Calculated properties

r2SCAN+D3(BJ)-ATM predicts that ordered WS₁.₅Se₀.₅ in Pc, #7 has a calculated max. energy gap near E_F of 1.187 eV and a calculated HOMO-LUMO gap of 1.187 eV.

DFT-PBEsol gives a Ga-for-Cd substitution (Ga_Cd) in As₂CdRb₂Sr in P4̄m2, #115 (1 in 4) a calculated max. energy gap near E_F of 0.350 eV and a calculated HOMO-LUMO gap of 0.000 eV.

HSE12s gives a Sb-for-Sn substitution (Sb_Sn) in Ag₂MnS₄Sn in I4̄, #82 (1 in 4) a calculated max. energy gap near E_F of 0.599 eV, a calculated HOMO-LUMO gap of 0.374 eV, a total spin magnetic moment of the cell of 1 μ_B and a highest spin moment of any atom of 4.506 μ_B. As measured, undoped Ag2MnS4Sn (monoclinic) has a band gap of 2.0 eV.

DFT-PBEsol gives a neutral Se monovacancy (V_Se) (site 2 of 2) in a sheet of Mo₄S₅Se₂Te (36-atom cell) a calculated max. energy gap near E_F of 1.046 eV and a calculated HOMO-LUMO gap of 1.046 eV.

DFT-HSE06 gives Li2CdSiS4 in I-4 a calculated max. energy gap near E_F of 4.353 eV and a calculated HOMO-LUMO gap of 4.353 eV. As measured, Li2CdSiS4 (Pmn21) has a band gap of 3.76 eV.

SOGGA gives NaCl-type SeSn a calculated max. energy gap near E_F of 0.267 eV and a calculated HOMO-LUMO gap of 0.267 eV. Experimentally, SeSn (B29, Pnma) has a band gap of 0.88 eV.

DFT-HSE06 predicts that a Sb-for-Zn substitution (Sb_Zn) (site 3 of 4) in Cd₃SSe₆Zn₄ in Cm, #8 (1 in 12) (remark: doubtful: a missing or small moment may come from starting with too little spin, or none) has a calculated max. energy gap near E_F of 1.262 eV and a calculated HOMO-LUMO gap of 0.000 eV.

PBE0 gives I₇Ta₃Te in P6₃mc, #186 a calculated max. energy gap near E_F of 1.918 eV and a calculated HOMO-LUMO gap of 1.918 eV.

M08-HX predicts that a Ge-for-O substitution (Ge_O) in NiO in R3̄m, #166 (1 in 32) (remark: doubtful) has a calculated max. energy gap near E_F of 4.531 eV and a calculated HOMO-LUMO gap of 4.531 eV. In the lab, undoped NiO (R-3m) shows a band gap of 4.0 eV (powder, O K-edge x-ray emission and absorption).

TPSSh gives Zr substituting for V in V2SiO5 in I41/amd (1 in 8) (remark: doubtful: the moment doesn't fit the electron count, so bands are partly filled on this k-mesh) a calculated max. energy gap near E_F of 0.649 eV, a calculated HOMO-LUMO gap of 0.000 eV, a total spin magnetic moment of the cell of 14.75 μ_B and a highest spin moment of any atom of 2.001 μ_B.

DFT-r2SCAN predicts that FOSc in P4₁2₁2, #92 has a calculated max. energy gap near E_F of 4.787 eV and a calculated HOMO-LUMO gap of 4.787 eV.

DFT-HSE06 predicts that S substituting for P (site 3 of 4) in In4Al3P4As3 in Cm (1 in 12) has a calculated max. energy gap near E_F of 1.188 eV and a calculated HOMO-LUMO gap of 0.000 eV.

DFT-HSE06 gives a Br-for-S substitution (Br_S) in In₂S₂Te in I4₁md, #109 (1 in 12) a calculated max. energy gap near E_F of 1.562 eV and a calculated HOMO-LUMO gap of 0.000 eV.

MN12-SX gives LiTl2GaF6 in P-3m1 a calculated max. energy gap near E_F of 5.971 eV and a calculated HOMO-LUMO gap of 5.971 eV.

r2SCANh gives a neutral Cl monovacancy (V_Cl) in Cl₂F₂RbSc in P4/mmm, #123 (24-atom cell) a calculated max. energy gap near E_F of 4.453 eV, a calculated HOMO-LUMO gap of 1.176 eV, a total spin magnetic moment of the cell of 1 μ_B and a highest spin moment of any atom of 0.252 μ_B.

PBE0 predicts that O substituting for F (site 1 of 2) in MgMoF6 in C2/m (1 in 24) (remark: doubtful) has a calculated max. energy gap near E_F of 3.091 eV.

DFT-HSE06 gives an In-for-Si substitution (In_Si) in Bi₂O₇Si₂ in C2/m, #12 (1 in 6) (remark: doubtful: a missing or small moment may come from starting with too little spin, or none) a calculated max. energy gap near E_F of 2.994 eV and a calculated HOMO-LUMO gap of 0.000 eV.

DFT-r2SCAN gives a Sb-for-Hg substitution (Sb_Hg) (site 1 of 3) in Hg₃S₂Se in Cc, #9 (1 in 18) a calculated max. energy gap near E_F of 0.328 eV and a calculated HOMO-LUMO gap of 0.000 eV.

DFT-HSE06 gives a neutral H interstitial in HfGe5N8 in R-3m (28-atom cell) a calculated max. energy gap near E_F of 2.107 eV and a calculated HOMO-LUMO gap of 0.000 eV.

DFT-HSE06 predicts that ordered Mg₀.₇₅Cd₀.₂₅Se in P4̄3m, #215 has a calculated max. energy gap near E_F of 2.975 eV and a calculated HOMO-LUMO gap of 2.975 eV.

DFT-HSE06 predicts that Cd₃Hg₂S₄Se in F222, #22 has a calculated max. energy gap near E_F of 1.003 eV and a calculated HOMO-LUMO gap of 1.003 eV.

DFT-HSE06 predicts that a H-for-O substitution (H_O) in zinc-blende OZn (6.25% H) has a calculated max. energy gap near E_F of 2.752 eV and a calculated HOMO-LUMO gap of 0.000 eV. In the lab, undoped OZn (zinc blende, F-43m) shows a band gap of 3.27 eV.

DFT-PBEsol gives a neutral S monovacancy (V_S) (site 5 of 6) in Cd₂S₆TeZn₅ in R3m, #160 (42-atom cell) a calculated max. energy gap near E_F of 0.361 eV and a calculated HOMO-LUMO gap of 0.361 eV.

DFT-HSE06 predicts that AsGa₃InP₃ in Pm, #6 has a calculated max. energy gap near E_F of 1.728 eV and a calculated HOMO-LUMO gap of 1.728 eV.